DFT results

compound; symmetry; system; functional; remark; highest optical phonon frequency at Γ [cm-1]; lab value
BiTe2Tl; R3m; -; DFT-PBEsol; without LO-TO splitting; 117; -
Al2B2GaSb5; R3m; -; DFT-r2SCAN; without LO-TO splitting; 570; -
rock salt MgO; -; [001], [110] shear strain component = +3%; DFT-PBEsol; without LO-TO splitting; 389; unstrained MgO (rocksalt, Fm-3m): highest zone-centre phonon = 396 cm⁻¹ (single crystal, 300 K, infrared spectroscopic ellipsometry)
RhAs; P63/mmc; on the lattice of RhSb; DFT-HSE06; without LO-TO splitting; 177; -
stannite Cu2HgSe4Sn; -; uniaxial ε_[110] = +1.5%, ε_⊥ = 0; DFT-r2SCAN; without LO-TO splitting; 224; -
rhombohedral KNbO3; R3m; +1.6% biaxial strain parallel to (11-20); DFT-PBEsol; without LO-TO splitting; 582; unstrained KNbO3 (R3m): highest zone-centre phonon = 600 cm⁻¹ (A1(TO) frequency)
Ba2GaSbO6; Fm-3m; -; DFT (LDA); without LO-TO splitting; 727; -
Ti2PtS4Se2; P3m1; on the lattice of Hf2PtS4Se2; rVV10; without LO-TO splitting; 298; -
LaMg4Y; F-43m; -; DFT-HSE06; without LO-TO splitting; 311; -
S3Sc2Y; P-3m1; -; DFT-HSE06; without LO-TO splitting; 321; -
Ir7Rh; Fm-3m; -; DFT-PBEsol; without LO-TO splitting; 222; -
ZrSe5; Cmcm; -; rVV10; without LO-TO splitting; 283; -
HfZnGa2; P4/mmm; -; DFT-PBEsol; without LO-TO splitting; 215; -
Rb2AlH5; P4/mmm; -; HSE12; "doubtful: the differences between the cells may be largely numerical noise or rounding; without LO-TO splitting"; 1501; -
EuNiGe3; I4mm; -; DFT-PBEsol; without LO-TO splitting; 270; -
rutile MoO2; P42/mnm; -; DFT-PBEsol; without LO-TO splitting; 618; MoO2 (monoclinic, P21/c): highest zone-centre phonon = 740 cm⁻¹ (film, Raman spectroscopy)
Al6As5Sb; Cm; in the unit cell of Ga6SbAs5; PET-MAD-S 1.6 (machine-learned potential); without LO-TO splitting; 428; -
AgAuSc; I4mm; under uniaxial strain of +1% in the [110] direction; DFT-PBEsol; without LO-TO splitting; 224; -
Au2LaSb2Sr; P-3m1; -; PET-MAD-S 1.6 (machine-learned potential); without LO-TO splitting; 147; -
MgRu2Sc3; P4/mmm; -; PET-OMat-S (machine-learned potential); without LO-TO splitting; 299; -
SnGe2Si3N8; R-3m; -; DFT (LDA); without LO-TO splitting; 880; -
Ti2W; I4/mmm; -; DFT-PBEsol; without LO-TO splitting; 280; -
Ba2CaPbS4; P2/m; -; DFT-PBEsol; without LO-TO splitting; 242; -
Ca2Ag3La; P4/mmm; -; SevenNet-0 (machine-learned potential); without LO-TO splitting; 154; -